Simulation summary

hexagonal CoCu (P-6m2, hexagonal)
functional: DFT-PBEsol
density of states within about 0.2 eV of the Fermi level: 1.052 states/eV per atom
mean Fermi velocity: 3.106 10⁵ m/s
spin polarisation near the Fermi level: -67.72 %
largest spin moment on one atom: 1.618 μB

trigonal SnTiTe4 (P-3m1, trigonal), at 3 GPa
functional: LDA (VWN)
density of states within about 0.2 eV of the Fermi level: 0.583 states/eV per atom

orthorhombic Sc4Ir2InAl (Pmmm, orthorhombic)
functional: PW91
density of states within about 0.2 eV of the Fermi level: 0.562 states/eV per atom

FeVO4 (Cmmm)
functional: LAK
density of states within about 0.2 eV of the Fermi level: 0.360 states/eV per atom
spin polarisation near the Fermi level: -21.27 %
largest spin moment on one atom: 1.571 μB
experimental value: FeVO4 (P-1): ordered moment 4.51 μB (for Fe, the largest of three sites, along the ellipse's major axis, at 2 K, by neutron diffraction)

cubic Li3Na (Fm-3m, cubic)
functional: DFT (LDA)
density of states within about 0.2 eV of the Fermi level: 0.457 states/eV per atom
mean Fermi velocity: 8.133 10⁵ m/s
shear modulus (Hill average): 4.00 GPa
Young's modulus (Hill average): 10.85 GPa
elastic constant C11: 13.10 GPa
elastic constant C12: 12.06 GPa

HgRuP2 (R3m), at 1.5 GPa
functional: LAK
density of states within about 0.2 eV of the Fermi level: 0.760 states/eV per atom
mean Fermi velocity: 3.834 10⁵ m/s

tetragonal CuAlO2 (I-42d, tetragonal)
functional: rSCAN
remark: doubtful
density of states within about 0.2 eV of the Fermi level: 0.063 states/eV per atom

monoclinic Ti3Cr2N5 (C2/m, monoclinic)
functional: DFT-PBEsol
density of states within about 0.2 eV of the Fermi level: 0.393 states/eV per atom
spin polarisation near the Fermi level: -11.60 %
largest spin moment on one atom: 1.820 μB

hexagonal WReSe4 (P-6m2, hexagonal)
functional: PBE+D3(BJ)
density of states within about 0.2 eV of the Fermi level: 0.560 states/eV per atom

orthorhombic La2GaAl2As (Imm2, orthorhombic), under biaxial strain of +0.8% in the (001) plane
functional: DFT-PBE
remark: doubtful
density of states within about 0.2 eV of the Fermi level: 0.249 states/eV per atom

rhombohedral HfZr (R-3m, rhombohedral)
functional: DFT (LDA)
density of states within about 0.2 eV of the Fermi level: 1.377 states/eV per atom
mean Fermi velocity: 4.997 10⁵ m/s
energy relative to the P-6m2 structure: 45.42 meV/atom

WRuCuAl (Pmmm)
functional: WC
density of states within about 0.2 eV of the Fermi level: 0.476 states/eV per atom
mean Fermi velocity: 5.070 10⁵ m/s

TiSiP2I2 (Pm), at 0.5 GPa
functional: DFT-r2SCAN
density of states within about 0.2 eV of the Fermi level: 0.243 states/eV per atom

PbGe2C (P3m1), -3% biaxial strain in the (0001) plane
functional: rev-vdW-DF2
density of states within about 0.2 eV of the Fermi level: 0.429 states/eV per atom
mean Fermi velocity: 5.836 10⁵ m/s
mean in-plane stress, positive in tension: -7.250 GPa

orthorhombic W3Mo2 (Fmmm, orthorhombic), under biaxial strain of -2.4% in the (100) plane
functional: DFT-PBEsol
density of states within about 0.2 eV of the Fermi level: 0.511 states/eV per atom
energy relative to the unstrained cell: 34.90 meV/atom
mean in-plane stress, positive in tension: -14.75 GPa

hexagonal MoRu2Ni (P-6m2, hexagonal)
functional: WC
density of states within about 0.2 eV of the Fermi level: 1.407 states/eV per atom
mean Fermi velocity: 2.860 10⁵ m/s

hexagonal WMoC2 (P63/mmc, hexagonal), under biaxial strain of +1.5% in the (0001) plane
functional: DFT-r2SCAN
density of states within about 0.2 eV of the Fermi level: 0.297 states/eV per atom

monoclinic Hf2NbVN4 (C2/m, monoclinic), uniaxial [010] strain of +1.6%
functional: DFT-PBEsol
density of states within about 0.2 eV of the Fermi level: 0.401 states/eV per atom
spin polarisation near the Fermi level: -1.49 %
largest spin moment on one atom: 0.495 μB
energy relative to the unstrained cell: 2.952 meV/atom
uniaxial stress, positive in tension: 5.634 GPa

orthorhombic TiTaSiGe (Pmmm, orthorhombic), under biaxial strain of +2% in the (001) plane
functional: DFT (LDA)
density of states within about 0.2 eV of the Fermi level: 0.493 states/eV per atom

orthorhombic NbV (Cmmm, orthorhombic)
functional: DFT-r2SCAN
density of states within about 0.2 eV of the Fermi level: 1.513 states/eV per atom
mean Fermi velocity: 4.163 10⁵ m/s

tetragonal FeNiSi4 (P4/mmm, tetragonal)
functional: DFT-r2SCAN
density of states within about 0.2 eV of the Fermi level: 0.382 states/eV per atom

monoclinic HfSi3C2Ge2 (Pm, monoclinic)
functional: DFT-PBEsol
density of states within about 0.2 eV of the Fermi level: 0.150 states/eV per atom

tetragonal ZnNiPCl (I-4m2, tetragonal), at 3 GPa
functional: PW91
density of states within about 0.2 eV of the Fermi level: 0.548 states/eV per atom

NiAs-type TiSb (P63/mmc)
functional: DFT-PBEsol
density of states within about 0.2 eV of the Fermi level: 0.905 states/eV per atom
mean Fermi velocity: 2.514 10⁵ m/s

GeHfCSn (R3m)
functional: DFT (LDA)
density of states within about 0.2 eV of the Fermi level: 0.380 states/eV per atom

monoclinic NbHfGa6 (C2/m, monoclinic), lattice parameters set to NbVGa6 values
functional: DFT-PBEsol
density of states within about 0.2 eV of the Fermi level: 0.213 states/eV per atom

monoclinic NiFe (C2/m, monoclinic), ε_biax = +1.5% in the (100) plane, all other strains zero
functional: DFT-PBEsol
density of states within about 0.2 eV of the Fermi level: 0.883 states/eV per atom
mean Fermi velocity: 3.013 10⁵ m/s
spin polarisation near the Fermi level: -62.70 %
largest spin moment on one atom: 2.700 μB
experimental value: unstrained Fe0.5Ni0.5 (alloy, Fm-3m): ordered moment 2.6 μB (for Fe, neutron diffraction and magnetometry)

rhombohedral Hf2Y (R-3m, rhombohedral)
functional: RPBE
density of states within about 0.2 eV of the Fermi level: 1.183 states/eV per atom
mean Fermi velocity: 2.972 10⁵ m/s

rhombohedral Sc3SbTe6 (R3m, rhombohedral)
functional: DFT (LDA)
density of states within about 0.2 eV of the Fermi level: 0.110 states/eV per atom

cubic Pd2SbHg (Fm-3m, cubic)
functional: DFT-r2SCAN
density of states within about 0.2 eV of the Fermi level: 0.370 states/eV per atom

tetragonal RuNi (P4/mmm, tetragonal), uniaxial [100] strain of +1.5%
functional: DFT-r2SCAN
density of states within about 0.2 eV of the Fermi level: 1.224 states/eV per atom
mean Fermi velocity: 4.128 10⁵ m/s
energy relative to the unstrained cell: 2.102 meV/atom
uniaxial stress, positive in tension: 3.474 GPa

hexagonal WMoCo6 (P-6m2, hexagonal), under biaxial strain of +1% in the (0001) plane
functional: DFT (LDA)
density of states within about 0.2 eV of the Fermi level: 0.974 states/eV per atom
spin polarisation near the Fermi level: -1.56 %
largest spin moment on one atom: 0.161 μB